{"formula": "Rb3Mn2OsH9", "sg": "R-3m", "xc": "HSE06+D3", "volume [Å³/atom]": 14}
{"formula": "triclinic BrCl₃OsY₄", "sg": "P1̄", "xc": "HSEsol", "volume [Å³/atom]": 26}
{"formula": "MgZn2Be2Se5", "sg": "P1", "xc": "r2SCANh", "volume [Å³/atom]": 21}
{"formula": "orthorhombic FeMnO₄Sc", "sg": "Imma", "xc": "HSE", "volume [Å³/atom]": 11}
{"formula": "monoclinic F₂MoO₄V", "sg": "P2₁/m", "xc": "r2SCAN+rVV10", "volume [Å³/atom]": 12}
{"formula": "KBO2", "sg": "R3", "xc": "GGA-PBE", "volume [Å³/atom]": 20, "measured": "KBO2 (R-3c): volume = 14.37 Å³/atom (diffraction)"}
{"formula": "monoclinic INbTe", "sg": "C2/m", "xc": "r2SCAN+rVV10", "volume [Å³/atom]": 29}
{"formula": "tetragonal FLuO", "sg": "P4/nmm", "xc": "GGA-PBE", "volume [Å³/atom]": 14}